Computed values

Sr3Ti2SnO9 [#164] by r2SCAN meta-GGA => computed direct band gap 3.081 eV
Pt2CdGa [#123] by PET-OMat-S (machine-learned potential) => lowest ω_opt(Γ) (< 0 if imaginary) 56.26 cm-1
MgGa2SiN4 [I-42m] by evGW0@r2SCAN => computed direct band gap 4.987 eV
Ti3Cu3SiGe2 [#189] by optPBE-vdW => atomic volume 14.6 Å³ per atom
NiAgGaAl [#216] by r2SCAN+rVV10 => atomic volume 13.8 Å³ per atom
ordered Sn0.125Si0.875 [#25] by HSE06 hybrid DFT => computed electronic band gap 0.87 eV
YHf2N3 [#164], +2% axial strain in the [0001] direction by mBEEF => average DOS within approximately ±0.2 eV of the Fermi level 0.246 states/eV per atom, total energy per atom referenced to zero strain 5.584 meV/atom, applied uniaxial stress (σ > 0 for tension) 7.426 GPa
Ta3MoSi2 [#65] by GGA-PBEsol => atomic volume 15.6 Å³ per atom
calcium monosulfide (CaS) [#160] by GGA-PBEsol => computed electronic band gap 2.31 eV; vs experiment: CaS (Fm-3m): band gap 4.4 eV (indirect)
Pb3Zn3Se5Te [#156] by r2SCAN-L => electron effective mass 0.87 m0
strontium tungsten oxide (SrWO4) [#36] by GGA-PBEsol (remark: without LO-TO splitting) => highest phonon wavenumber at q = 0 (without LO–TO splitting) 864 cm-1; vs experiment: SrWO4 (I41/a): highest zone-centre phonon 921 cm⁻¹ (room-temperature Raman scattering)
TiMoRuPt [#47] by OFR2 => atomic volume 14.7 Å³ per atom
ZrAuCuSn [#216] by GGA-PBEsol (remark: doubtful: the cell is unstable against strain in DFT) => elastic constant C11 111.7 GPa, elastic constant C12 133.8 GPa, elastic constant C44 24.49 GPa
Sn3Ge3Si2 [P3m1] by GGA-PBEsol => Debye temperature from elastic constants 293.7 K
VRuGe [P-6m2], on the lattice of NbRuGe by r2SCAN meta-GGA => average DOS within approximately ±0.2 eV of the Fermi level 0.748 states/eV per atom, average Fermi velocity 3.893 10⁵ m/s, polarization-averaged intraband plasma energy 4.689 eV, free-carrier plasma energy in the ab plane 4.077 eV, intraband plasma frequency ωp (E ∥ c) 5.721 eV, ⟨ρλ⟩ (orientational average) 10.07 10⁻¹⁶ Ω m²
Pb4MgS3Se2 [#107], in the unit cell of Pb4CdS3Se2 by r2SCAN meta-GGA (remark: without LO-TO splitting) => highest phonon wavenumber at q = 0 (without LO–TO splitting) 286 cm-1